Simulation summary

NaBa4CuC2O10 (I-42m), at p = 6 GPa | r²SCAN | lattice parameter a: 5.704 angstrom | lattice parameter c: 15.06 angstrom | mass per unit volume: 5.558 g/cc | mean nearest-neighbour (NN) spacing: 1.792 angstrom | d_min(O–first shell): 1.281 angstrom | longest O bond length in the first coordination shell: 1.816 angstrom
KH2N (P2_1/m) | r2SCAN+D4 | ε(0): 11
gallium sesquitelluride (Ga2Te3) (Cc) | r²SCAN | mean atomic volume: 32 Å³ per atom
MgZn4SSe4 (R3m), at 4.5 GPa | r²SCAN | ΔV/V_0: -6.017 %
Fe7Co (R-3m) | HSE06 | enthalpy of formation: -0.1 eV atom⁻¹
In2IClBr4 (P1) | HSE06+D3(BJ) | computed E_g^dir: 3.408 eV
bismuth orthoniobate (BiNbO4) (Cmc2_1), +0.75% uniaxial deformation along [010] | r²SCAN | mean atomic volume: 14 Å³ per atom; vs observed: unstrained BiNbO4 (P-1): volume = 13.55 Å³/atom (diffraction)
SrLuAgSe3 (Cmcm) | SevenNet-0 (machine-learned potential) | wavenumber of the lowest-lying optical phonon at the Brillouin zone centre (negative if imaginary): 27.66 1/cm